Simulation summary

trigonal SnO2 (stannic oxide) [P-3m1, #164]
functional: DD-r²SCANH
computed E_gap: 4.96 eV
experiment: SnO2 (tetragonal, P42/mnm): band gap 3.6 eV

D019 Ti3In [P63/mmc, #194]
functional: HSE12s
wavenumber of the lowest-lying optical phonon at the Brillouin zone centre (negative if imaginary): 96.80 1/cm

trigonal NaAgCdS2 [P3m1, #156]
functional: r2SCAN
remark: doubtful
hole effective mass mh* harmonically averaged over directions: 0.309 m_e

monoclinic silver(I) carbonate, P = 10 GPa
functional: HSE06
computed E_gap: 2.07 eV
experiment: Ag2CO3 (monoclinic, P21/m) at ambient pressure: band gap 2.5 eV

monoclinic SnPt3S8 [C2/m, #12]
functional: r²SCAN+D3(BJ)
mean distance d_avg of the 3 nearest atoms from the S site: 2.431 angstrom

zincblende zinc(II) oxide, -2.4% strain applied along the [001] axis
functional: PBEsol0
average volume per atom: 11.5 A^3/atom
experiment: unstrained ZnO (P63mc): volume 11.90 Å³/atom (298 K, diffraction)

trigonal CoPd2Si6 [P-3m1, #164]
functional: HSE06
computed E_gap: 0.00 eV

rhombohedral ScZrP2 [R-3m, #166]
functional: r2SCAN
density of states within about 0.2 eV of the Fermi energy: 0.369 states/eV per atom
mean Fermi speed: 6.529 10⁵ m/s